| compound | space group | system | method | remark | result | experimental value |
|---|---|---|---|---|---|---|
| YbRh$_{2}$Si$_{2}$ | No. 139 | neutral vacancy on the Rh sublattice, 25-atom cell, from the pure elements | PBEsol | - | ΔE$_{f}$ 3.0 eV | - |
| AgBi$_{2}$O$_{3}$F (010) | No. 11 | 7.1 Å film | HSEsol+SOC | - | conduction band minimum below the vacuum level 2.7 eV | - |
| RbInAs | No. 12 | Ge incorporated on the In sublattice, 1 in 12 | r2SCAN+SOC | doubtful: it includes the strain energy of another functional's geometry | substitutional energy 1.3 eV | - |
| Zr$_{2}$WPdSi$_{4}$ | No. 6 | - | r2SCAN | - | V/N 16 Å^3/atom | - |
| Pb$_{4}$SnSe$_{2}$Te$_{3}$ (010) | No. 44 | 12.6 Å film | HISS | doubtful: the k-points may have missed a band edge, or a crossing of bands | conduction band minimum below the vacuum level 3.3 eV | - |
| In$_{6}$N$_{4}$PAs | No. 156 | neutral vacancy on the In sublattice (site 3 of 6), 36-atom cell | MS1 | - | computed electronic gap between occupied and empty levels 0.000 eV | - |
| MgLa$_{2}$RhO$_{6}$ | No. 14 | - | r2SCAN | - | a 5.582 angstrom; unit-cell parameter b 5.621 angstrom; c lattice constant 9.597 angstrom; density 6.764 g/cm³; mean NN distance 2.084 angstrom; β angle of the conventional unit cell 125.2 ° | a = 5.579 Å (powder, X-ray diffraction, on the paper's own axes) |
| HfZrCN | No. 99 | neutral vacancy on the Hf sublattice (next to 4 C and 2 N), 48-atom cell, from the pure elements | r2SCAN | - | ΔE$_{f}$ 5.8 eV | - |
| Ti5Ge2Si | Fmmm | neutral Si-on-Ti antisite (11-fold site), 32-atom cell, from the pure elements | MACE-MPA-0 (machine-learned potential) | - | ΔE$_{f}$ 1.4 eV | - |
| CdZn$_{5}$Te$_{6}$ | No. 156 | Sb incorporated on the Zn sublattice (site 4 of 5), 1 in 15 | PBEsol | doubtful: two programs disagree under PBEsol | net magnetic moment of the simulation cell (spin only) 0.106 μB | - |
| Zr$_{4}$Ag$_{3}$ (100) | No. 139 | 6.7 Å film | PBEsol | - | DOS near E$_{F}$ (about ±0.2 eV) 1.079 states/eV per atom | - |
| Ca$_{2}$LaIn$_{9}$ | No. 123 | Sc incorporated on the Ca sublattice, 1 in 4 | PBEsol | - | DOS near E$_{F}$ (about ±0.4 eV) 0.496 states/eV per atom | - |
| NbV$_{3}$O$_{10}$ | No. 1 | - | GW (G0W0 from r2SCAN) | - | computed VBM–CBM gap 3.0 eV | - |
| IrPt$_{3}$Si$_{4}$ | No. 6 | - | PBEsol | - | DOS near E$_{F}$ (about ±0.4 eV) 0.221 states/eV per atom | - |
| SrMg$_{3}$Cu (001) | No. 11 | 13.7 Å film | HISS | - | computed VBM–CBM gap 0.0 eV | - |
| AuAg$_{4}$Ga | No. 38 | Sn incorporated on the Ga sublattice, 1 in 6 | r2SCAN | - | a 4.723 angstrom; unit-cell parameter b 2.927 angstrom; c lattice constant 15.03 angstrom; ⟨d⟩ from the doped site to its 12 NNs 2.948 angstrom; volumetric strain based on volume per atom 1.274 % | - |
| HfZrAsP | P63mc | Na substituting for Zr, 1 in 8 | r2SCAN+SOC | doubtful: it includes the strain energy of another functional's geometry | substitutional energy 2.5 eV | - |
| Y$_{2}$O$_{2}$Cl$_{5}$ | No. 65 | - | rMS-RPBEl | - | V/N 29 Å^3/atom | - |
| Pt9CuIn2 | P4/mmm | - | r2SCAN | - | DOS near E$_{F}$ (about ±0.4 eV) 0.788 states/eV per atom | - |
| Co2Pt3Ni4 | C2/m | neutral Pt vacancy (next to 3 Co, 7 Ni and 2 Pt), 36-atom cell, from the pure elements | GAM | doubtful: it includes the strain energy of another functional's geometry | ΔE$_{f}$ 2.1 eV | - |
| ZrNiAuAl | P-3m1 | (11-20) surface, 10.6 Å film | PBEsol | - | DOS near E$_{F}$ (about ±0.2 eV) 0.645 states/eV per atom | - |
| La$_{5}$FeAg$_{2}$ (010) | No. 55 | 18.3 Å film | MS-PBEl | - | DOS near E$_{F}$ (about ±0.2 eV) 1.030 states/eV per atom | - |
| W$_{2}$Co (101) | No. 140 | 9.2 Å film | AM05 | - | computed VBM–CBM gap 0.0 eV | - |
| tetragonal Cu2DySi2 | #139 | - | SOGGA | - | DOS near E$_{F}$ (about ±0.2 eV) 1.617 states/eV per atom; spin polarization near E$_{F}$ -83.74 %; maximum local spin moment 4.673 μB | ordered moment = 8.2 μB (for Dy, neutron powder diffraction) |